{"formula": "Y₂Ge(112̄1) surface", "sg": "P6̄2m", "xc": "r2SCAN+rVV10", "surface energy γ [J/m²]": 1.3}
{"formula": "CaFeGe2O6", "sg": "C2/c", "xc": "r2SCAN+U", "V/N [Å³/atom]": 12}
{"formula": "Al₂Pt₄PdY", "sg": "I4/mmm", "case": "pair: Pd Pt", "xc": "a learned potential", "energy cost of the most favorable two-atom site exchange from a machine learning interatomic potential, in cells relaxed by that potential and not by DFT [eV]": 0.17, "machine-learned potential energy difference, lowest competing ordering minus the given structure, in cells relaxed by that potential and not by DFT (smallest cells, or any size if clearly below that structure) [meV atom⁻¹]": 19}
{"formula": "ordered Sn₀.₇₅Ge₀.₂₅", "sg": "P4̄m2", "xc": "r²SCAN", "bulk modulus [GPa]": 48}
{"formula": "Pt₂Zr₄N(111) surface", "sg": "Fd3̄m", "xc": "r2SCAN+rVV10", "surface energy γ [J/m²]": 2.4}
{"formula": "TiVB3", "sg": "Cmcm", "xc": "r²SCAN", "E_f [eV per atom]": -1.0}
{"formula": "RhDySi", "sg": "Pnma", "xc": "anisotropic Eliashberg theory in r2SCAN", "anisotropic Eliashberg Tc with the r2SCAN functional (incl. SOC correction, if any) [K]": 0.5}
{"formula": "SnSe₂", "sg": "I4̄2d", "xc": "r²SCAN", "V/N [Å³/atom]": 32, "observed": "SnSe2 (P-3m1): volume = 25.64 Å³/atom (diffraction)"}